Calculated properties

Compound; Symmetry; Case; Theory; Volume per atom [Å³ per atom]; observed
ZnInGaS4; I-4, #82; -; SOGGA; 21.4; -
8H-SiC; -; -; PET-OMAD-S (machine-learned potential); 10.3; volume = 10.34 Å³/atom (8-layer polytype, diffraction)
NbAs2; C2/m; -; HISS+SOC; 17.7; volume = 18.01 Å³/atom (295 K, diffraction)
ordered Hg0.5Mg0.5S0.25Te0.5Se0.25; Amm2, #38; -; rSCAN; 30.1; -
AgAuSe; P21/m; -; HSE06; 27.0; -
ordered Mg0.4Cd0.6S0.8Se0.2; Imm2, #44; (001) plane strained biaxially by +1.5%; PET-OMAD-S (machine-learned potential); 24.6; -
Ta2Nb4Mo3W3; I4/mmm, #139; -; PBEsol; 16.4; -
HfSi2C3; P3m1; -; optB88-vdW; 12.3; -